First-principles data

- CsRbLiSb (P2₁/m): PBEsol bulk modulus 13 GPa
- TaCrSi₃C₅ (P3m1): MVS calculated energy gap 0.00 eV
- Li2MgZnN2 (R3m): r2SCAN directional harmonic mean hole mass ⟨1/m_h*⟩⁻¹ 0.528 m0
- NaGaW₂O₈ (P-3m1): PBEsol (remark: without LO-TO splitting) ω_max(Γ) 1014 cm⁻¹
- C₁₆H₂₂Br₆F₂N₂Sn (P-1): HSE06+D3(BJ) calculated energy gap 3.32 eV; vs experimental value: optical gap 2.58 eV
- Pt2S3Te (C2/m): rev-vdW-DF2 ΔH_f -0.41 eV atom⁻¹
- Co4Fe3Ni (P-4m2), at 6 GPa: HSE06 DOS near E_F (about ±0.2 eV) 0.344 states/eV per atom, DOS spin polarization near E_F -45.79 %, largest on-site spin moment 3.088 Bohr magnetons
- Ti₂IrSi₂ (P4/mbm): HSE12+SOC cell volume per atom 14.3 Å3/atom
- CdInGaGeN₄ (I-4), -3% uniaxial strain along [100], other dimensions held: LDA calculated energy gap 0.83 eV
- MgY₂GaO (P4/mmm): r2SCAN-L cell volume per atom 18.9 Å3/atom
- CdBe₄S₂Se₃ (I-4m2): r2SCAN shear modulus (VRH average) 42.80 GPa, E_VRH 108.8 GPa, elastic modulus C11 147.4 GPa, elastic modulus C12 27.80 GPa, elastic modulus C13 57.66 GPa
- CdGeAs₂ (I-42d), on the lattice of CdGeP2: vdW-DF-C09 calculated energy gap 0.24 eV; vs experimental value: unstrained CdGeAs2 (I-42d): band gap 0.52 eV (298 K)
- Nb₆W (R-3): PBEsol DOS near E_F (about ±0.2 eV) 1.176 states/eV per atom
- VRuPd₂ (P4/mmm), on the lattice of VRuCo2: TM calculated energy gap 0.00 eV
- PtPdV₆Si₄ (Pm): r2SCAN+rVV10 DOS near E_F (about ±0.4 eV) 0.657 states/eV per atom
- C₆H₁₄S₅ (C2), at 3 GPa: MS-B86bl directional harmonic mean hole mass ⟨1/m_h*⟩⁻¹ 1.550 m0